Calculated properties

When NaMgHBr2 in Pmmm (at 1 GPa) is calculated with CHGNet 0.3.0 (machine-learned potential), the average volume per atom is 22 Å³/atom.
When PtAl2 (Fm-3m) is measured, the volume is 17.20 Å³/atom (diffraction). We ran PW91 on tetragonal PtAl₂ in I4/mmm and found that its average volume per atom is 15 Å³/atom.
We ran DFT-PBE on Si6CGe5 in P3m1 (at 4 GPa) and found that its average volume per atom is 19 Å³/atom.
When monoclinic ordered CdS₀.₅Te₀.₅ in Cm is calculated with DFT-PBEsol, the average volume per atom is 29 Å³/atom.
Measurements on Pt (Fm-3m) at ambient pressure find a volume of 15.08 Å³/atom (diffraction). We ran DFT-PBEsol on face-centered cubic Pt (at a pressure of 6 GPa) and found that its average volume per atom is 15 Å³/atom.
When trigonal InAl₅P₆ in P3m1 is calculated with MACE-MPA-0+D3(BJ) (machine-learned potential), the average volume per atom is 21 Å³/atom.
We ran DFT-PBE on tetragonal Cd₂ZnS₃ in I4̄m2 and found that its average volume per atom is 24 Å³/atom.
Measurements on Ta (P-421m) find a volume of 18.41 Å³/atom (diffraction). When fcc Ta is calculated with MACE-MPA-0 (machine-learned potential), the average volume per atom is 19 Å³/atom.
We ran DFT-PBE on hexagonal ordered In₀.₇₅Al₀.₂₅ in P6̄m2 and found that its average volume per atom is 25 Å³/atom.
We ran PET-MAD-S 1.6 (machine-learned potential) on trigonal ordered Sn₀.₁₂₅Si₀.₈₇₅ in P3m1 (+1% biaxial strain parallel to (0001)) and found that its average volume per atom is 22 Å³/atom.
We ran rev-vdW-DF2 on trigonal PbSi₅C₅Sn in P3m1 (+1.6% biaxial strain parallel to (0001)) and found that its average volume per atom is 14 Å³/atom.
As measured, SiC (P3m1) has a volume of 10.35 Å³/atom (diffraction). We ran DFT (LDA) on 15R-SiC and found that its average volume per atom is 10 Å³/atom.
Measurements on unstrained ScIr2 (Fd-3m) find a volume of 16.53 Å³/atom (diffraction). We ran MACE-MPA-0 (machine-learned potential) on cubic Laves phase ScIr₂ (+1.6% biaxial strain parallel to (110)) and found that its average volume per atom is 17 Å³/atom.
When BaCd2S3 in Cmmm (at 1 GPa) is calculated with PET-OMat-S (machine-learned potential), the average volume per atom is 28 Å³/atom.
When Cd2SiO4 in Pbam is calculated with SevenNet-l3i5 (machine-learned potential), the average volume per atom is 11 Å³/atom.
We ran SevenNet-l3i5 (machine-learned potential) on tetragonal Mg₂CdZnSe₄ in P4/mmm and found that its average volume per atom is 21 Å³/atom.